- BaNaAl8 (space group Cmmm): PET-OMAD-S (machine-learned potential) formation energy -0.06 eV/atom
- CuIrNi (space group Fmm2, #42): GGA-PBE formation energy 0.19 eV/atom
- CrO9Rb2Si3 (space group P1, #1): PBE+U formation energy -2.81 eV/atom
- Cd6Hg2S3Se5 (space group R3m, #160): PET-OMAD-S (machine-learned potential) formation energy -0.38 eV/atom
- w-boron nitride (space group P6_3mc, #186): GGA-PBEsol formation energy -1.38 eV/atom [measured: formation enthalpy = -263.2 kJ/mol (powder, 298.15 K, fluorine bomb calorimetry)]
- InGaNAs (space group R3m): SCAN (remark: doubtful: it includes the strain energy of another functional's geometry) formation energy -0.16 eV/atom
- BNO4 (space group I-4, #82): rSCAN formation energy -0.82 eV/atom
- mercurous oxide (space group Pn-3m, #224): GGA-PBE formation energy 0.09 eV/atom
- GeO8Si2Sn (space group C2, #5): LDA (remark: doubtful: it includes the strain energy of another functional's geometry) formation energy -2.35 eV/atom
- Mo3WTe8 (space group Imm2): MACE-MPA-0 (machine-learned potential) (remark: doubtful: it includes the strain energy of another functional's geometry) formation energy -0.25 eV/atom
- aluminium niobate (space group P2_1, #4): GGA-PBE (remark: doubtful: it includes the strain energy of another functional's geometry) formation energy -2.74 eV/atom
- Ba4O12Os2V (space group R-3m, #166): PBE+U formation energy -2.49 eV/atom
- BaBiReSb (space group I4/mmm, #139): PW91 formation energy 0.01 eV/atom
- AlB2Fe2 MAB phase: PET-OMat-S (machine-learned potential) formation energy -0.38 eV/atom
- rutile-type zirconium oxide: MACE-MPA-0 (machine-learned potential) formation energy -3.48 eV/atom [measured: ZrO2 (monoclinic, P21/c): formation enthalpy = -258.5 kcal/mol (298 K)]
- LaTaO4 (space group P-4m2): GGA-PBEsol formation energy -2.98 eV/atom
- BaBeTe2 (space group R-3m, #166): MACE-MPA-0 (machine-learned potential) formation energy -0.59 eV/atom
- AlMg4Sr (space group P-6m2, #187): SevenNet-l3i5 (machine-learned potential) formation energy 0.05 eV/atom
- L12 Ag3In: SevenNet-l3i5 (machine-learned potential) formation energy -0.05 eV/atom
- Ge2SSe (space group R-3m, #166): GGA-PBEsol formation energy -0.25 eV/atom
- CdCl6Mo (space group R-3m, #166): PET-OMat-S (machine-learned potential) (remark: doubtful: it includes the strain energy of another functional's geometry) formation energy -1.08 eV/atom
- Li2NbO6V (space group R3, #146): revPBE formation energy -2.37 eV/atom
- AuGaO2 (space group P4mm): GGA-PBE (remark: doubtful: it includes the strain energy of another functional's geometry) formation energy -0.40 eV/atom
- Si4TiZr3 (space group Pm, #6): r²SCAN (remark: doubtful: it includes the strain energy of another functional's geometry) formation energy -0.92 eV/atom